Calculated properties

Formula & Space group & System & Method & Remark & Result & experiment \\
\hline
ordered Mg0.5Zn0.5O & No. 122 & - & r²SCAN & - & cell volume per atom 11.8 Å³/atom & - \\
CaLu2SbN & No. 123 & - & GGA-PBEsol & - & cell volume per atom 20.3 Å³/atom & - \\
Li2BaZrO4 & No. 121 & - & GGA-PBEsol & - & lowest optical phonon frequency at Γ (imaginary shown as negative) 141.5 cm-1; orientationally averaged electronic relative permittivity εr,∞ 3.816; mean long-wavelength refractive index 1.954; signed birefringence (nε − nω) 0.048 & - \\
GeO2 & Ima2 & -2% uniaxial strain along [100] & PET-OMat-S (machine-learned potential) & - & cell volume per atom 20.1 Å³/atom & unstrained GeO2 (P42/mnm): volume 9.26 Å³/atom (diffraction) \\
NbCr2Si & No. 40 & - & PET-OMat-S (machine-learned potential) & - & isotropic shear modulus μ (Hill approximation) 104.9 GPa; Young's modulus E in the Hill approximation 269.1 GPa; polycrystalline Poisson's ratio ν (Hill average) 0.282; longitudinal wave velocity of the polycrystalline aggregate 7.035 km/s; vt (polycrystal) 3.875 km/s; Debye temperature from elastic constants 541.8 K & - \\
GaAl3As2PSb & Pm & +0.5% biaxial strain in the (001) plane & r²SCAN & - & cell volume per atom 24.0 Å³/atom & - \\
Ba4Mg3ZnAl2 & No. 8 & - & PET-OMat-S (machine-learned potential) & - & bulk modulus K 20 GPa & - \\
La6BiPSe4 & C2/m & - & WC & doubtful: it includes the strain energy of another functional's geometry & ΔHf -1.81 eV/atom & - \\
In2Sb2S3Se3 & No. 160 & (0001) plane strained biaxially by -1% & r²SCAN+D3(BJ) & - & strain energy per atom 1.829 meV/atom; mean in-plane normal stress in the tension-positive convention -1.192 GPa & - \\
Ti3Sn & No. 221 & - & r²SCAN-L & - & cell volume per atom 17.9 Å³/atom & - \\
CuSn2 & No. 58 & at the lattice parameters of AuSn2 & HSE06 & - & D(E) averaged from about 0.2 eV below to about 0.2 eV above EF 0.376 states/eV per atom & - \\
ZrIr & No. 63 & - & r²SCAN+SOC & - & ΔHf -0.87 eV/atom & - \\